Simulation summary

## bismuth(V) fluoride (BiF₅) [P6₃/mmc]
optB88-vdW results
volume: 16 Å³ per atom
expt.: BiF5 (I4/m): volume 15.26 Å³/atom (diffraction)

## ZrRuGe₂Si₂ [C2], [010] axis strained uniaxially by -1%
MACE-MPA-0 (machine-learned potential) results
volume: 16 Å³ per atom

## Bi₂SSeTe, freestanding sheet
PBE+D3(BJ) results
remark: doubtful
ionization potential: 5.9 eV

## BiTeCl [P63mc], +0.75% uniaxial strain along [0001]
r2SCAN+D3(BJ) results
remark: without LO-TO splitting
top optical phonon: 196 cm⁻¹